Cs5AuO2Te in P4/mmm, -0.75% uniaxial strain along [001] by SCAN+rVV10 => effective mass of electrons 0.99 m₀
MgCd4S3Se2 in R3m by r2SCAN => effective mass of electrons 0.16 m₀
Hf3SnO8 in R-3m, at 15 GPa by r2SCAN (remark: doubtful: two programs disagree under PBEsol) => effective mass of electrons 0.99 m₀
CS2 in Pbcn by rVV10 (remark: doubtful) => effective mass of electrons 1.23 m₀
cubic CdSe in F-43m, +0.8% biaxial strain in the (110) plane by HSE06 => effective mass of electrons 0.11 m₀ [lab value: CdSe (F-43m): electron mass = 0.119 m_e (film, doped, 10.5 nm, 4.2 K, cyclotron resonance)]
InGaZnO4 in R3m by mBJ => effective mass of electrons 0.33 m₀ [lab value: InGaZnO4 (R-3m): electron mass = 0.2 m_e (Seebeck coefficient against carrier density)]
alpha-CF4 in C2/c by PBEsol+D3(BJ) => effective mass of electrons 2.45 m₀
C6H8N2O2Te in P2_1/c by r2SCAN+D3(BJ) => effective mass of electrons 1.40 m₀
TlNiGaF6 in P312 by r2SCAN => effective mass of electrons 3.98 m₀
PbTiAs2O8 in C2/m, +3% biaxial strain in the (010) plane by MGGAC (remark: doubtful) => effective mass of electrons 1.54 m₀
Sr4TeSe3 in Imma by LDA => effective mass of electrons 0.35 m₀
In2CN2O2 in P63/mmc by BEEF-vdW => effective mass of electrons 0.40 m₀
Hf2Sn3S4Se6 in P3m1, +1.5% biaxial strain in the (0001) plane, other dimensions held by r2SCAN+rVV10 => effective mass of electrons 0.55 m₀
Ba2CdF6 in I4/mmm by vdW-DF2 => effective mass of electrons 0.57 m₀
CdMn2GeO6 in R3 by r2SCAN (remark: doubtful) => effective mass of electrons 1.32 m₀
NaSrCoH6 in F-43m by SCAN => effective mass of electrons 0.78 m₀
InGa5Al2P2As6 in Fmm2, -4.5% biaxial strain in the (001) plane by PBEsol (remark: doubtful) => effective mass of electrons 0.15 m₀
CsZn2I5 in C2 by PBEsol => effective mass of electrons 0.32 m₀
RbVCl6 in C2/m by r2SCAN (remark: doubtful) => effective mass of electrons 2.31 m₀
SnHg3S4 in P-43m, +2% biaxial strain in the (001) plane, other dimensions held by r2SCAN+SOC => effective mass of electrons 0.35 m₀
C5H11NO2 in P2_1/c by MGGAC => effective mass of electrons 1.53 m₀
AgCNS in C2/c, +3% uniaxial strain along [100], other dimensions held by PBEsol => effective mass of electrons 0.66 m₀
Ba3SrGe2O6 in P-3m1, -2% biaxial strain in the (10-10) plane by rSCAN (remark: doubtful) => effective mass of electrons 1.24 m₀
brookite TiO2 by SCAN => effective mass of electrons 1.35 m₀ [lab value: TiO2 (anatase, I41/amd): electron mass = 1 m_e (smallest effective mass, slightly oxygen-deficient)]
ZnBi2O6 in Pnnm by r2SCAN => effective mass of electrons 0.87 m₀
Rb3AgH4 in Imm2 by N12-SX => effective mass of electrons 0.77 m₀
Rb2CdGeSe4 in I-4, +4.5% shear strain between [100] and [001] by SOGGA11 => effective mass of electrons 0.70 m₀
Na3Ba3As2Bi in P-62m, at 4.5 GPa by BEEF-vdW => effective mass of electrons 0.25 m₀
monoclinic benzene (C6H6) in P21/c, +3% biaxial strain in the (001) plane by mTASK (remark: doubtful) => effective mass of electrons 2.15 m₀
SiSe2 in P-3m1, +2.25% biaxial strain in the (0001) plane by TASK => effective mass of electrons 0.36 m₀
ZnGaAlSe3Te in P1 by PBEsol => effective mass of electrons 0.15 m₀
ScTaO4 in Cmmm by rSCAN (remark: doubtful) => effective mass of electrons 0.86 m₀